First-principles data

We ran r2SCAN on NiAs-type MnSb (P63/mmc) and found that its density is 6.79 g/cc, its cohesive energy is 3.12 eV atom⁻¹ and its electronic DOS g(EF) is 0.407 per eV per atom. As measured, MnSb (P63/mmc) has a density of 6.9 g/cm³. When NaNbSe2 (P6_3/mmc, #194) is calculated with r2SCAN+rVV10, the r2SCAN product of volumetric thermal expansion coefficient and isothermal bulk modulus at 300 K is 2.49 MPa/K. We ran r2SCAN+rVV10 on CsNaGe2Cl6 (Fm-3m, #225) and found that its density is 3.05 g/cc, its E_hull (compound itself excluded from the hull) is 109 meV per atom and its cohesive energy is 3.20 eV atom⁻¹. We ran r2SCAN on La2NiH6 (P3m1, #156) and found that its density is 5.00 g/cc and its cohesive energy is 3.51 eV atom⁻¹. We ran r2SCAN+U on Cs12Cr5O16F7 (R-3m, #166) (remark: the magnetic order is undecided) and found that its maximum on-site magnetic moment is 2.42 Bohr magnetons, its saturation magnetization is 0.04 T and its ferromagnetic stabilization energy relative to the lowest competing magnetic order is 0.0 meV per magnetic atom. When NaFe2F6 (P2, #3) is calculated with r2SCAN+U (remark: the magnetic order is undecided), the magnetic moment is 0.1 μB per atom. We ran r2SCAN+rVV10 on barium hexafluorophosphate (Ba(PF6)2) (P-3m1, #164) and found that its density is 3.58 g/cc, its E_hull (compound itself excluded from the hull) is 11 meV per atom and its cohesive energy is 4.50 eV atom⁻¹. When Cu2IrO3 (C2/m, #12) (compare: mixture) is calculated with PBE against the same mixture, the formation energy from competing phases (GGA-PBE) is 101 meV per atom. When Ge5B2O13 (C2, #5) is calculated with PBE, the density is 1.70 g/cc, the E_hull (compound itself excluded from the hull) is 34 meV per atom and the cohesive energy is 5.34 eV atom⁻¹. We ran r2SCAN+U+rVV10 on titanium trichloride (TiCl3) (C2/c, #15) (remark: the magnetic order is undecided) and found that its magnetic moment is 0.0 μB per atom. We ran r2SCANh on Rb4SnO4 (P-1) and found that its average volume per atom is 22 Å³/atom. Experiment gives it a volume of 22.45 Å³/atom (293 K, diffraction). When arsenic pentafluoride (AsF5) (I4, #79) is calculated with r2SCAN+rVV10, the density is 3.68 g/cc, the E_hull (compound itself excluded from the hull) is 9 meV per atom and the cohesive energy is 3.49 eV atom⁻¹. We ran PBE+U on Ac2MnPoO6 (Fm-3m) and found that its heat of formation is -2.4 eV atom⁻¹. We ran r2SCAN on RaB3O5Cl (P-42_1m, #113) and found that its heat of formation is -2.7 eV atom⁻¹. When Na5Au13 (R3m, #160) is calculated with r2SCAN, the density is 12.02 g/cc, the E_hull (compound itself excluded from the hull) is 34 meV per atom, the cohesive energy is 3.06 eV atom⁻¹ and the electronic DOS g(EF) is 0.25 per eV per atom. When lithium metavanadate (LiVO3) (C2/m, #12) is calculated with r2SCAN+rVV10, the density is 2.72 g/cc, the E_hull (compound itself excluded from the hull) is 21 meV per atom and the cohesive energy is 5.55 eV atom⁻¹. Experimentally, LiVO3 (monoclinic, C2/c) has a density of 3.0005 g/cm³. When CuCr3O6 (R3) is calculated with r2SCAN+U, the ferromagnetic stabilization energy relative to the lowest competing magnetic order is 29 meV per magnetic atom. We ran r2SCAN on Cr2O4(OH)·H2O (P1, #1) and found that its ferromagnetic stabilization energy relative to the lowest competing magnetic order is -12.8 meV per magnetic atom. We ran HSE06 on Cs2CuP (Cmcm, #63) and found that its magnetic moment is 0.0 μB per atom. When Y7Te8I5 (Cm, #8) is calculated with r2SCAN+rVV10, the density is 4.71 g/cc, the E_hull (compound itself excluded from the hull) is 56 meV per atom and the cohesive energy is 4.49 eV atom⁻¹. We ran PBE on Zr2N2Te (I4/mmm) (compare: structure) and found that its PBE-optimized volume is 17.62 Å³/atom and its formation energy (DFT-PBE) is -1.340 eV atom⁻¹. When PdRuF6 (R-3) is calculated with r2SCAN, the average volume per atom is 13 Å³/atom. When Fe2ZrSn (Fm-3m, #225) is calculated with PBE, the density is 8.80 g/cc, the cohesive energy is 5.02 eV atom⁻¹ and the electronic DOS g(EF) is 0.05 per eV per atom. When strontium aluminum fluoride (SrAlF5) (P2_12_12_1, #19) is calculated with DD-r2SCANH with spin-orbit coupling, the computed electronic band gap is 13.6 eV.